Calculations on tetragonal Cd2GeTe4 [I-4] with SevenNet-l3i5 (machine-learned potential) yield a volume of 34.7 Å³ per atom.

Calculations on CrHfWN3 [P3m1] with PBEsol yield a volume of 9.9 Å³ per atom.

With PBEsol, we obtain for tetragonal La2O8TaV [I-4m2] a volume of 15.6 Å³ per atom.

With PET-MAD-S 1.6 (machine-learned potential), we obtain for cubic Ni5Ta [F-43m] (+1.2% uniaxial strain along [111]) a volume of 11.6 Å³ per atom.

With PET-OMAD-S (machine-learned potential), we obtain for trigonal As2Mg2Sr [P-3m1] a volume of 24.5 Å³ per atom.

With r2SCAN, we obtain for hexagonal CuY [P6_3/mmc] a volume of 22.5 Å³ per atom.

Calculations on monoclinic Ag4CuPt [C2/m] with PBEsol yield a volume of 15.5 Å³ per atom.

With rev-vdW-DF2, we obtain for cubic Li3Tl [Fm-3m] (+1% biaxial strain in the (111) plane) a volume of 19.0 Å³ per atom. In the lab, unstrained Li3Tl (Fm-3m) shows a volume of 18.55 Å³/atom (diffraction).

With PBEsol, we obtain for YNi3Zn2 [Cmmm] a volume of 14.1 Å³ per atom.

Calculations on rhombohedral GeSi [R-3m] (+1.5% biaxial strain in the (0001) plane) with MACE-MPA-0 (machine-learned potential) yield a volume of 22.2 Å³ per atom.

With PET-MAD-S 1.6 (machine-learned potential), we obtain for rhombohedral AuGa2La [R-3m] a volume of 22.1 Å³ per atom.

Calculations on tetragonal Al2CaTe4 [P4/nbm] with WC yield a volume of 30.2 Å³ per atom.

With LDA, we obtain for Zn7S4Se3 [R3m] a volume of 20.0 Å³ per atom.

With r2SCAN, we obtain for trigonal CdTe2Zn [P3m1] a volume of 31.9 Å³ per atom.

With PET-OMat-S (machine-learned potential), we obtain for Ga4AlP2As3 [R3m] a volume of 22.6 Å³ per atom.

With LDA, we obtain for orthorhombic BN (boron nitride) [Fmm2] a volume of 8.6 Å³ per atom. Measurements on BN (F-43m) find a volume of 5.91 Å³/atom (diffraction).

With PBEsol, we obtain for tetragonal AuRu [P4/nmm] a volume of 15.2 Å³ per atom.

Calculations on trigonal Cd3Pd2 [P-3m1] with r2SCAN yield a volume of 19.6 Å³ per atom.

Calculations on SrCaRh4Sn4 [Cmmm] (-1.5% uniaxial strain along [001]) with PET-OMAD-S (machine-learned potential) yield a volume of 21.4 Å³ per atom.

Calculations on trigonal Cd5HgTe6 [P3m1] with Stillinger-Weber (force field) yield a volume of 33.9 Å³ per atom.

Calculations on SiSSe [C2/m] (at 2 GPa) with LDA (remark: doubtful: it relaxed to a cell whose proportions differ from the given one's by over 8%) yield a volume of 22.3 Å³ per atom.

With PET-MAD-S 1.6 (machine-learned potential), we obtain for orthorhombic AuCa2Cu [Amm2] a volume of 24.4 Å³ per atom.

With vdW-DF3-opt2, we obtain for trigonal Sr3Bi2 (tristrontium dibismuthide) [P-3m1] a volume of 39.6 Å³ per atom.

Calculations on trigonal Al5Cu [P-3m1] with HSE06 yield a volume of 15.5 Å³ per atom.